{"compound": "C11H9FN2O5", "space_group": "P-1", "method": "r²SCAN+rVV10", "volume per atom [Å^3/atom]": 9.7}
{"compound": "Ca2CeS4", "space_group": "Pbam", "method": "r2SCAN", "volume per atom [Å^3/atom]": 24.6}
{"compound": "Sr4Pd3Si", "space_group": "Pmm2", "method": "r2SCAN", "volume per atom [Å^3/atom]": 28.3}
{"compound": "Zr6MnGe2", "space_group": "P-62m", "method": "r2SCAN", "volume per atom [Å^3/atom]": 20.2}
{"compound": "RbKCl2F2", "space_group": "I4mm", "method": "r2SCAN", "volume per atom [Å^3/atom]": 23.4}
{"compound": "La8CoNiIr2", "space_group": "Cmmm", "method": "r2SCAN", "volume per atom [Å^3/atom]": 32.8}
{"compound": "Ti3VZn4", "space_group": "Pmmm", "method": "r2SCAN", "volume per atom [Å^3/atom]": 15.0}
{"compound": "Ti5NbAl2", "space_group": "I4/mmm", "method": "r2SCAN", "volume per atom [Å^3/atom]": 16.9}
{"compound": "Cs2TlGe2I7", "space_group": "C2/m", "method": "r²SCAN+rVV10", "volume per atom [Å^3/atom]": 42.9}
{"compound": "Rb7RhO6", "space_group": "Ibam", "method": "r2SCAN", "volume per atom [Å^3/atom]": 23.0}
{"compound": "La2YMgCo", "space_group": "P4/mmm", "method": "r2SCAN", "volume per atom [Å^3/atom]": 30.2}
{"compound": "Sc3CuN", "space_group": "Imma", "method": "r2SCAN", "volume per atom [Å^3/atom]": 16.3}
{"compound": "C6H16Cl4CoN2", "space_group": "C2/c", "method": "r²SCAN+rVV10", "volume per atom [Å^3/atom]": 10.4, "expt.": "volume = 10.96 Å³/atom (293 K, diffraction)"}
{"compound": "Ti4AlC2Bi", "space_group": "P-6m2", "method": "r2SCAN", "volume per atom [Å^3/atom]": 14.9}
{"compound": "γII-Li2FeSiO4", "method": "r²SCAN+U", "volume per atom [Å^3/atom]": 10.5, "expt.": "Li2FeSiO4 (Pmn21): volume = 10.44 Å³/atom (diffraction)"}
{"compound": "PtGa2Br8", "space_group": "C2/m", "method": "r²SCAN+rVV10", "volume per atom [Å^3/atom]": 31.2}
{"compound": "Gd2Zn6Ge3", "space_group": "P-62m", "method": "r2SCAN", "volume per atom [Å^3/atom]": 18.0, "expt.": "volume = 18.29 Å³/atom (diffraction)"}
{"compound": "La2Pd2GeBi", "space_group": "P-6m2", "method": "r2SCAN", "volume per atom [Å^3/atom]": 25.2}
{"compound": "Sr2MnInTe5", "space_group": "Cmc21", "method": "r²SCAN+rVV10", "volume per atom [Å^3/atom]": 33.4}
{"compound": "TiNiRhPd", "space_group": "Pmmm", "method": "r2SCAN", "volume per atom [Å^3/atom]": 13.4}
{"compound": "NaIBr4", "space_group": "C2/c", "method": "r²SCAN+rVV10", "volume per atom [Å^3/atom]": 34.2}
{"compound": "La4IrSeS2", "space_group": "P2/m", "method": "r²SCAN+rVV10", "volume per atom [Å^3/atom]": 26.7}
{"compound": "Ca3Cu6Si2", "space_group": "Im-3m", "method": "r2SCAN", "volume per atom [Å^3/atom]": 16.6}
{"compound": "Ca2Ag4Zn3Al", "space_group": "P-4m2", "method": "r2SCAN", "volume per atom [Å^3/atom]": 20.2}
{"compound": "BaRh12P6", "space_group": "R-3m", "method": "r2SCAN", "volume per atom [Å^3/atom]": 15.4}
{"compound": "Sr2InSn", "space_group": "P2_1/m", "method": "r2SCAN", "volume per atom [Å^3/atom]": 35.6}
{"compound": "Sr2AgSb", "space_group": "Fm-3m", "method": "r²SCAN+rVV10", "volume per atom [Å^3/atom]": 30.6}
{"compound": "Cu3GeO4", "space_group": "Cm", "method": "r2SCAN", "volume per atom [Å^3/atom]": 11.6}
{"compound": "BaCeCuSe3", "space_group": "Cmcm", "method": "r²SCAN+rVV10", "volume per atom [Å^3/atom]": 27.1}
{"compound": "YGa5Al", "space_group": "P4/mmm", "method": "r2SCAN", "volume per atom [Å^3/atom]": 19.2}
{"compound": "Ti3CuZn2", "space_group": "P4/mmm", "method": "r2SCAN", "volume per atom [Å^3/atom]": 15.0}
{"compound": "Yb2Ru2O7", "space_group": "Fd-3m", "method": "r2SCAN", "volume per atom [Å^3/atom]": 11.7}